| Compound | Symmetry | Functional | Modulus of rigidity [GPa] | Elastic modulus (E) [GPa] | measured |
|---|---|---|---|---|---|
| MnGeO₄ | Cmmm | r2SCAN meta-GGA | 138 | 350 | - |
| HfV₂O₇ | Pa3̄ | r2SCAN+U+rVV10 | 31 | 82 | HfV2O7 (Pa-3): Young's modulus 73 GPa (film, nanoindentation) |
| SrCa₂ | Immm | r2SCAN meta-GGA | 8 | 20 | - |
| LiIn2S4 | Fd-3m | DFT-LDA | 11 | 31 | - |
| Ca₃YCoHf₅Ti₆O₂₈ | P1 | r2SCAN+rVV10 | 100 | 255 | - |
| VPd₂ | Immm | r2SCAN meta-GGA | 78 | 203 | - |
| Li4Al8Nb3VN16 | P21 | r2SCAN meta-GGA | 78 | 197 | - |
| Li₁₃Ni₆Ge₅O₂₁F₃ | Cm | r2SCAN meta-GGA | 80 | 199 | - |
| SrAuAl3 | I4mm | r2SCAN meta-GGA | 41 | 104 | - |
| Y₈Pt₈O₂₇ | P4̄m2 | r2SCAN meta-GGA | 87 | 229 | - |
| K₆AlO₃ | P1̄ | DFT (PBEsol) | 3 | 8 | - |
| LuTh₂Si₆C₂N₉ | P4bm | r2SCAN meta-GGA | 77 | 196 | - |
| AgAuZn₂ | I4̄m2 | r2SCAN meta-GGA | 31 | 86 | - |
| Th₆AsS₄ | C2/m | r2SCAN meta-GGA | 41 | 107 | - |
| K₂GeH₂ | P2₁/m | r2SCAN meta-GGA | 10 | 25 | - |
| Ca4SnTe5 | C2/m | r2SCAN+rVV10 | 26 | 66 | - |
| Ti9Ge7 | P312 | DFT (PBEsol) | 30 | 84 | - |
| HfTiO4 | P21/c | r2SCAN meta-GGA | 113 | 291 | - |
| rhombohedral BiFeO₃ | R3c | r2SCAN+U | 45 | 119 | - |
| Ra₄Ba₄PtHf₇O₂₄ | P3̄m1 | r2SCAN meta-GGA | 76 | 194 | - |
| MgIn4P4Te | Imm2 | r2SCAN+rVV10 | 27 | 72 | - |
| Li₆Mg₂SnSe₆ | R3̄ | r2SCAN meta-GGA | 27 | 68 | - |
| Mn₂Ge | P6₃/mmc | r2SCAN meta-GGA | 45 | 115 | - |
| BaTeF₆ | P2₁2₁2₁ | r2SCAN+rVV10 | 24 | 62 | - |
| Ba7Zr6TiO21 | R-3 | r2SCAN meta-GGA | 102 | 253 | - |
| Ta₄CN₃ | Pm3̄m | r2SCAN meta-GGA | 158 | 412 | - |
| VWO₄ | P2₁/c | r2SCAN+U | 110 | 284 | - |
| Cs4Te3S3 | P21 | r2SCAN+rVV10 | 9 | 22 | - |
| NaMgP | P6₃mc | r2SCAN meta-GGA | 33 | 80 | - |
| Li5Ni4GaTi2O12 | C2 | r2SCAN meta-GGA | 99 | 246 | - |
| K₂Te₂ | Pbam | r2SCAN+rVV10 | 11 | 27 | - |
| As₂O₂S | P2₁/c | r2SCAN+rVV10 | 8 | 21 | - |